Simulation summary

YH3 (Pm-3m)
functional: PET-OMat-S (machine-learned potential)
Hill-averaged shear modulus G_H: 15.21 GPa
Young's modulus E in the Hill approximation: 40.08 GPa
elastic modulus C11: 101.0 GPa
elastic modulus C12: 4.37 GPa
elastic modulus C44: 5.15 GPa

γ-P3N5 (Imm2), -2.4% biaxial strain in the (001) plane
functional: DFT-PBEsol
mean atomic volume: 9 Å³ per atom
observed: unstrained P3N5 (Imm2): volume 9.25 Å³/atom (diffraction)

TaGeC2 (P63mc)
functional: DFT-r2SCAN
remark: without LO-TO splitting
top zone-centre optical mode: 641 cm⁻¹

ZrFe2SrO6 (P4/mmm)
functional: MACE-MPA-0 (machine-learned potential)
mean atomic volume: 12 Å³ per atom

InKTe2 (I4/mcm)
functional: DFT-r2SCAN
formation energy from the elements: -0.9 eV per atom

ordered Hf0.5Zr0.5N (C2/m)
functional: PET-OMAD-S (machine-learned potential)
Hill-averaged shear modulus G_H: 143.8 GPa
Young's modulus E in the Hill approximation: 363.3 GPa
Voigt-Reuss-Hill Poisson ratio ν_VRH: 0.263
isotropic aggregate V_P: 6.472 km s⁻¹
polycrystalline transverse sound velocity: 3.669 km s⁻¹
θ_D from elastic constants: 537.0 K

perovskite MgGeO3 (Pnma), +3% uniaxial strain along [001]
functional: MACE-MPA-0 (machine-learned potential)
energy relative to the unstrained structure: 7.300 meV/atom
uniaxial tensile stress (negative in compression): 8.035 GPa

AlGaInAs3 (P3m1)
functional: r²SCAN+D3(BJ)
Hill-averaged shear modulus G_H: 39.34 GPa
Young's modulus E in the Hill approximation: 99.50 GPa
elastic modulus C11: 127.7 GPa
elastic modulus C12: 43.57 GPa
elastic modulus C13: 36.17 GPa

ordered W0.5Mo0.5O3 (P21), -2% biaxial strain in the (001) plane
functional: HSE06@PBE
computed VBM–CBM gap: 3.0 eV

ordered Sn0.25Si0.625Ge0.125 (P3m1), -0.5% uniaxial strain along [11-20]
functional: DFT-r2SCAN
mean transverse strain ε_trans: 0.102 %

Ru2LaKO6 (Amm2), +3.6% biaxial strain in the (001) plane
functional: MACE-MPA-0 (machine-learned potential)
energy relative to the unstrained structure: 25.86 meV/atom
mean in-plane stress (negative in compression): 9.076 GPa

PtSrAs (P63/mmc), -3.6% uniaxial strain along [1-100]
functional: DFT-PBE
remark: without LO-TO splitting
top zone-centre optical mode: 222 cm⁻¹